## ordered Ga0.5Al1.5O3 [Cm], ε_[001] = -0.8%, uniaxial
SevenNet-l3i5 (machine-learned potential) results
V/N: 10.0 Å³ per atom

## HgSiAsBi [R3m]
DFT-LDA results
V/N: 28.0 Å³ per atom

## SnPtS4 [P2/m], -0.75% biaxial strain in the (001) plane
MACE-MPA-0+D3(BJ) (machine-learned potential) results
V/N: 20.2 Å³ per atom

## Al12Ta [Im-3]
DFT (PBEsol) results
V/N: 17.0 Å³ per atom

## RuMnP2 [P21/m], ε_biax = -3% in the (100) plane
DFT (PBEsol) results
V/N: 11.7 Å³ per atom

## ScInAlN3 [Cm]
PET-OMAD-S (machine-learned potential) results
V/N: 13.2 Å³ per atom

## bromargyrite (AgBr)
r2SCAN meta-GGA results
V/N: 24.2 Å³ per atom
measured: volume = 24.07 Å³/atom (diffraction)

## SiSn [Cm], -3% uniaxial strain along [010]
DFT (PBEsol) results
V/N: 26.2 Å³ per atom